First-principles data

At the r²SCAN level, Na3CuAgTlAs2 (P1, No. 1) shows a density of 5.42 g/cm³, an energy above competing phases of 44 meV/atom, a cohesive energy of 2.56 eV/atom and a states at Fermi level of 0.02 per eV per atom.

According to r²SCAN, SrTi3O7 (C2/c, No. 15) has a volume of 12 Å³/atom.

At the r²SCAN level, Rb4V2O7 (C2/m) shows a theoretical band gap of 3.9 eV.

According to r²SCAN, Sr4Cu(AsO4)3 (I-42d) has a magnetic moment of 0.0 μB/atom.

At the r2SCAN+rVV10 level, the (211) facet of K3SbSe3 (P213, No. 198) shows a surface energy of 0.4 J/m2.

According to HSE, rubidium tetrachlorozincate (Pnma, No. 62) has a theoretical least direct gap of 5.98 eV and a theoretical band gap with spin-orbit coupling of 5.97 eV.

According to r²SCAN, the (100) surface of Cu2CdSiSe2S2 (C2) has a surface energy of 0.3 J/m2.

At the r2SCAN+rVV10 level, KLa5Th2O2 (C2/m, No. 12) shows a volume of 28 Å³/atom.

At the r²SCAN level, the (110) facet of Ti4Os5Ge (P4/m, No. 83) shows a work function of 4.1 eV.

According to r2SCAN+rVV10, the (001) surface of NbIr2 (P4/mcc) has a surface energy of 2.2 J/m2.

According to HSE, a neutral O monovacancy in CsNbTeO6 (Imma, No. 74) has a change of the net moment by a vacancy of 0.00 μB.

At the HSE level, BiMoO4Cl (Pca21, No. 29) shows a theoretical least direct gap of 3.30 eV and a theoretical band gap with spin-orbit coupling of 3.21 eV.

At the r²SCAN level, Ba8BiZn4W3O24 (Pm-3m, No. 221) shows a volume of 14 Å³/atom.

According to r²SCAN, the (213) facet of Ge2Si (I4/mmm, No. 139) has a work function of 4.8 eV.

According to r²SCAN, CaCu5-type YCu5 has a volume of 15 Å³/atom. In experiments on YCu5 (P6/mmm), the volume is 14.76 Å³/atom (diffraction).

At the r²SCAN level, calcium tetrafluoroborate (I-4m2, No. 119) shows a density of 2.65 g/cm³, an energy above competing phases of 25 meV/atom and a cohesive energy of 5.39 eV/atom.

According to r²SCAN, Ca4Pt2Si (P4/mmm) has a formation energy of -0.7 eV/atom.

According to r²SCAN, the (02-21) surface of Y2ReIr3 (R-3m) has a work function of 3.9 eV.

According to r²SCAN, Sr2ZnO3 (Immm) has a formation energy of -2.5 eV/atom.

According to r²SCAN, PrNiSb2 (P4/nmm) has a formation energy of -0.8 eV/atom.

According to r2SCAN+rVV10, KNdCl4 (P4/mmm) has a formation energy of -2.6 eV/atom.

According to r²SCAN, Ti7RuRh5Hg2 (I4mm, No. 107) has a mean surface energy of the equilibrium shape of 1.25 J/m², a share of the equilibrium shape on its main form of face of 52 %, a flatness of the equilibrium shape of 2.2, an elongation of the equilibrium shape of 1, a sphericity of the equilibrium shape of 0.80 and a formation energy of a 5 nm particle of -0.458 eV per atom.

At the HSE level, MgAl2GeAs4 (Pmn21, No. 31) shows a theoretical band gap of 1.7 eV.

According to r²SCAN, Ca2Rh2In (C2/c, No. 15) has a formation energy of -0.6 eV/atom.